DFT results

compound, symmetry, case, theory, remark, calculated E_gap [eV], expt.
Ga3AlAsSb3, R3m, -, OFR2, -, 0.00, -
GeS2, P21/c, -, HSE06, -, 3.53, GeS2 (phase not stated): band gap 3.4 eV
AlAsSiS, P3m1, biaxially strained by -0.5% in the (0001) plane, HSE06+D3, -, 1.95, -
monoclinic ZrO2, P21/c, [010]–[100] shear strain: +3%, PBEsol, -, 3.57, unstrained ZrO2 (P21/c): band gap 5.5 eV
Ba4SnGe3O12, P1, "+2% (001) biaxial strain, out-of-plane dimension fixed", r2SCAN0, -, 5.68, -
A15 Nb3Ge, -, biaxially strained by -1.5% in the (111) plane, PBEsol, -, 0.00, "unstrained Nb3Ge (Pm-3n): band gap 0 eV (a metal, no gap)"
D019 Co3Pt, -, magnetic moments in a 120° arrangement, WC, -, 0.00, -
Mo4GeC2As, P-6m2, at the lattice parameters of Cr4GeC2As, HSE06, -, 0.00, -
Mg2MoO5, Cmcm, -, HSE06, -, 3.08, -
In2Ga4AlSb7, R3m, biaxially strained by +1.5% in the (11-20) plane, HSE06, -, 0.23, -
ordered Sn0.5Ge0.1Si0.4, Cm, -, r²SCAN, doubtful: the gap is so narrow that the bands may be crossed or inverted, 0.10, -
Ti2FePdSb2, I-42d, -, DD-RSH-CAM, -, 0.93, -
ScCu2Co, P4/mmm, -, PBEsol, -, 0.00, -
InGeS3, C2/m, -, HSE06+D3(BJ), -, 1.49, -
Co2Pt4AuCu, P4mm, biaxially strained by -1.5% in the (110) plane, PBEsol, -, 0.00, -
Pt2CuAl, P2/m, +2% uniaxial strain along [001], WC, -, 0.00, -
HfZrCo2Au2Zn2, P-4m2, -, HISS, -, 0.00, -
Y2MnS4, Fd-3m, uniaxial strain ∥ [001]: +1%, rSCAN, -, 1.24, -
FeNiHf2O6, R3, -, SCAN, "doubtful: the run may have ended in a false, metastable or unconverged electronic or spin state", 0.00, -
CuZnAlO3, P3m1, -, HSE06+D3(BJ), -, 1.65, -
Sc2CuGeO5, P3m1, -, r2SCAN+rVV10, -, 0.00, -
Sn4S4SeTe3, P3m1, "+2% (0001) biaxial strain, out-of-plane dimension fixed", rev-vdW-DF2, -, 0.00, -
SnBi4S7, P-3m1, -, HSE06, -, 1.12, -
Fe4PtPd3, C2/m, -, r²SCAN, -, 0.00, -